AlB2-type MgB2: theory against experiment

Electron-phonon coupling. Calculations give 0.593 with PBEsol, 0.58 with linear response in PBEsol, 0.67 with linear response in r2SCAN and 0.683 with r²SCAN. In the lab it is 0.89 (polycrystal, 87.7% dense, by McMillan's formula, McMillan formula with Tc = 39 K) and 0.9 (by McMillan's formula, from measured Tc and average phonon energy, mu* = 0.1 assumed).